At the PBE level, Rb2AuInI6 (P4/mmm) shows a ΔHf of -0.90 eV atom⁻¹.
At the LDA level, Cd6S5Se (P3m1) shows a density of 5.160 g/cm³, a mean nearest-neighbour distance of 2.506 Å, a unit-cell edge length a of 4.108 Å, a length of lattice vector c of 20.12 Å and an average of the 4 shortest interatomic distances from the Cd site of 2.516 Å.
At the r²SCAN level, VNbCN (R3m) (-1.6% (0001) biaxial strain) shows a near-Fermi-level density of states (DOS, window half-width ≈ 0.2 eV) of 0.401 states/eV per atom, a ⟨vF⟩ of 4.897 10⁵ m/s, a strain-induced change in total energy of 10.05 meV/atom and a half-trace of the in-plane stress tensor (compression negative) of -10.13 GPa.
At the PET-MAD-S 1.6+D3(BJ) (machine-learned potential) level, TiSnSe4 (P3m1) shows an elastic modulus C44 of 7.28 GPa and a VRH Poisson's ratio of 0.267.
According to PBE, Cd7S3Se2Te2 (Imm2) (+1% biaxial strain in the (010) plane) has an average volume per atom of 30.1 Å³/atom.
At the PBEsol level, ordered Mg0.5Zn0.5O (C2/m) (+3% (001) biaxial strain) shows a hole effective mass mh* harmonically averaged over directions of 1.525 mₑ, a strain-induced change in total energy of 14.75 meV/atom and a half-trace of the in-plane stress tensor (compression negative) of 7.729 GPa.
At the r²SCAN level, ordered CdS0.5Se0.5 (P-6m2) shows an average volume per atom of 22.0 Å³/atom.
At the SevenNet-l3i5 (machine-learned potential) level, TiRu3O8 (P2/m) (-2% (001) biaxial strain) shows a strain-induced change in total energy of 5.428 meV/atom and a half-trace of the in-plane stress tensor (compression negative) of -3.752 GPa.
According to PET-OMAD-S (machine-learned potential), Hg4SSeTe2 (P3m1) has an average volume per atom of 30.7 Å³/atom.
At the vdW-DF2 level, PdPt2 (Immm) (on the lattice of PdNi2) shows a calculated E_gap of 0.00 eV.
According to r²SCAN, LiMnRhO4 (Imma) (+2% uniaxial strain along [100], other dimensions held) has a magnetization M of 0.43 Bohr magnetons per atom.
In experiments on BaZrS3 (Pnma), the band gap is 1.85 eV (distorted perovskite, ceramic, optical measurement). At the HSE06 level, perovskite BaZrS3 (Pnma) shows a calculated E_gap of 1.60 eV.
At the PBEsol+D3(BJ) level, In3Ga2AlP6 (Cm) (keeping the In3Ga2AlAs6 lattice) (remark: doubtful: the gap is so narrow that the bands may be inverted) shows a hole effective mass mh* harmonically averaged over directions of 0.074 mₑ.
Experimentally, unstrained AlP (zinc-blende, F-43m) has an electronic permittivity of 7.5. According to PBE, wurtzite AlP (P63mc) (on the lattice of GaP) has a lowest Γ-point phonon frequency excluding acoustic modes (imaginary reported as negative) of 105.5 cm^-1 and a mean high-frequency relative permittivity of 8.204.
According to r2SCAN+rVV10, Y6ScGaN8 (C2/m) has a hole effective mass mh* harmonically averaged over directions of 0.442 mₑ.
According to MACE-MPA-0 (machine-learned potential), CaAl2ZrO6 (R32) has an average volume per atom of 10.1 Å³/atom.